First-principles data

Formula & Space group & System & Method & Remark & Atomic volume [Å³ per atom] & experiment \\
\hline
Rb$_{4}$SSe & R-3m, No. 166 & - & r2SCAN & - & 41.3 & - \\
B2PSb & P-4m2 & - & HSE06 & - & 14.5 & - \\
Ac$_{4}$N$_{2}$Se$_{2}$O & Cm, No. 8 & - & r2SCAN & - & 28.9 & - \\
VPd$_{2}$ & Immm, No. 71 & uniaxial strain ∥ [001]: -1.6% & mBEEF & - & 13.9 & unstrained VPd2 (Immm): volume 14.18 Å³/atom (diffraction) \\
Mg$_{2}$La$_{2}$Pd & I4/mmm, No. 139 & +3% isotropic strain within the (001) plane & HSE06 & - & 28.2 & - \\
Ta$_{5}$Zn & P-62m, No. 189 & - & OFR2 & - & 17.5 & - \\
TiRuAl$_{6}$ & P4/mmm, No. 123 & - & HSE06 & - & 14.8 & - \\
Ta$_{3}$WMo$_{2}$ & P4/mmm, No. 123 & - & optB88-vdW & - & 16.8 & - \\
Mg$_{5}$GaSn & P4/mmm, No. 123 & - & HSE06 & - & 22.2 & - \\
Ti$_{2}$AgAl$_{3}$ & Cmmm, No. 65 & +1.5% isotropic strain within the (010) plane & r2SCAN & - & 16.3 & - \\
Mg3NbSbO8 & R3m & - & r2SCAN & - & 11.9 & - \\
SnPb$_{4}$S$_{2}$Te$_{3}$ & Cm, No. 8 & - & r2SCAN & - & 31.4 & - \\
GeF$_{4}$ & I-43m, No. 217 & at 3 GPa & r2SCAN+rVV10 & - & 12.6 & GeF4 (I-43m) at ambient pressure: volume 16.50 Å³/atom (diffraction) \\
ZrTa$_{2}$C & Cmmm, No. 65 & +2% isotropic strain within the (001) plane & PBEsol & - & 16.4 & - \\
NaS & P-1, No. 2 & - & r2SCAN & - & 24.1 & NaS (R-3m): volume 26.23 Å³/atom (diffraction) \\
CuSi$_{2}$P$_{3}$ & Imm2, No. 44 & -1% isotropic strain within the (100) plane & PBEsol & - & 17.5 & - \\
Sc$_{4}$NbV$_{3}$Si$_{4}$ & I-42m, No. 121 & - & BEEF-vdW & doubtful: the cell isn't fully relaxed & 17.1 & - \\
In4PbS3 & I4/mmm & - & HSE06 & - & 24.1 & - \\
Ta$_{2}$WCu & Fm-3m, No. 225 & - & mBEEF & - & 15.6 & - \\
NaLi$_{2}$MoF$_{6}$ & R-3, No. 148 & uniaxial strain ∥ [0001]: +1.5% & r2SCAN & - & 12.0 & - \\
W$_{8}$Al$_{3}$C & P422, No. 89 & - & r2SCAN & - & 14.4 & - \\
KBrF$_{2}$ & R-3m, No. 166 & - & PBEsol & - & 23.8 & - \\
Mg$_{9}$InGa$_{2}$ & P4/mmm, No. 123 & - & r2SCAN & - & 20.7 & - \\
RhPt$_{2}$Zn & Cmmm, No. 65 & -3% isotropic strain within the (001) plane & HSEsol & - & 13.5 & - \\